Within HSE06, NbP2 (space group C2/m) is found to have a volume of 16 Å³ per atom.
Within HSE12s, L12 Cu3Pd is found to have a volume of 13 Å³ per atom. When it is measured, the volume is 12.56 Å³/atom (diffraction).
Within SOGGA, As2In5N2Sb (space group R3m) (+1% strain applied along the [0001] axis) is found to have a volume of 24 Å³ per atom.
LaLuP2 (space group P4/mmm) was studied in r2SCAN-L, where its volume equals 25 Å³ per atom.
Within rev-vdW-DF2, S2Se4Ta2W (space group P3m1) is found to have a volume of 21 Å³ per atom.
BiSb3Se6 (space group C2/c) was studied in PBEsol, where its volume equals 25 Å³ per atom.
CuScTe2 (space group R-3m) was studied in r2SCAN, where its volume equals 24 Å³ per atom.
Al2Ba2O9SnSr (space group P-3m1) was studied in N12, where its volume equals 12 Å³ per atom.
Within PBEsol, CsF6KTe (space group P312) is found to have a volume of 24 Å³ per atom.
AlGaRh2V2 (space group P-6m2) was studied in PBEsol, where its volume equals 13 Å³ per atom.
AlInO7Zn4 (space group P63/mmc) was studied in PBEsol, where its volume equals 12 Å³ per atom.
Within r2SCAN, W2Ru7Co (space group P3m1) (remark: doubtful) is found to have a volume of 14 Å³ per atom.
C2CaO6Sn (space group R-3) was studied in LDA, where its volume equals 13 Å³ per atom.
Within SevenNet-0 (machine-learned potential), ordered Zr0.8Ti0.2S (space group C2/m) is found to have a volume of 19 Å³ per atom.
Al2As2In3Sb3 (space group Cm) (under 2 GPa pressure) was studied in r2SCAN, where its volume equals 29 Å³ per atom.
Within PBEsol, BiCu3Te4 (space group I-42m) is found to have a volume of 28 Å³ per atom.
Within HSE06, CoGaRuV (space group P4mm) is found to have a volume of 13 Å³ per atom.
Within LDA, AgSr5 (space group P4/mmm) ((100) in-plane biaxial strain of +2%) is found to have a volume of 41 Å³ per atom.
ordered Sn0.5Ge0.25Si0.25 (space group R-3m) ((11-20) in-plane biaxial strain of +1.2%) was studied in PBEsol, where its volume equals 28 Å³ per atom.
Within PBEsol, PbCdSSe (space group Cm) is found to have a volume of 24 Å³ per atom.
PdGeS2Se (space group C2/m) (-0.75% biaxial strain in the (010) plane) was studied in rev-vdW-DF2, where its volume equals 22 Å³ per atom.
Within r2SCAN, IrSbTe (space group P213) ((111) in-plane biaxial strain of +2%) is found to have a volume of 23 Å³ per atom.
ordered Hg0.2Cd0.8S (space group I-4) was studied in PBEsol, where its volume equals 25 Å³ per atom.
Ga4Sb2SnTe (space group Fmm2) (atomic ordering with Fmm2 symmetry) was studied in r2SCAN, where its volume equals 29 Å³ per atom.